| crystal | symmetry | system | functional | volume per atom [Å³ per atom] | observed |
|---|---|---|---|---|---|
| HgPbSSe | Pmm2 | under 3 GPa | PET-OMat-S (machine-learned potential) | 25.4 | - |
| Zn₃Mn | P4/mmm | +0.8% (001) biaxial strain | PET-OMat-S (machine-learned potential) | 13.0 | unstrained Zn3Mn (Pm-3m): volume 14.38 Å³/atom (diffraction) |
| rock-salt RbH | Fm-3m | - | PBEsol | 26.0 | volume 27.35 Å³/atom (298 K, diffraction) |
| Y3Al4N7 | C2/m | - | PBEsol | 11.3 | - |
| Ga₃InS₄ | P3m1 | - | PBE+D3(BJ) | 22.5 | - |
| In2GaAl3N6 | Cm | -1.5% biaxial strain in the (001) plane | PET-OMat-S (machine-learned potential) | 12.2 | - |
| tantalum carbide | R3m | - | r2SCAN | 13.9 | TaC (Fm-3m): volume 11.04 Å³/atom (diffraction) |
| V3Cr | Fm-3m | - | PBEsol | 12.4 | - |
| Ba3MgP2O | P4/mmm | - | PET-OMat-S (machine-learned potential) | 33.2 | - |
| Co₆Fe | R3̄m | -0.75% (0001) biaxial strain | PBEsol | 10.4 | - |
| TaMnBa₂O₆ | P4/mmm | - | PET-OMat-S (machine-learned potential) | 14.1 | - |
| B20 MnSi | P213 | -1.6% uniaxial strain along [111] | MACE-MPA-0 (machine-learned potential) | 11.7 | unstrained MnSi (P213): volume 11.82 Å³/atom (diffraction) |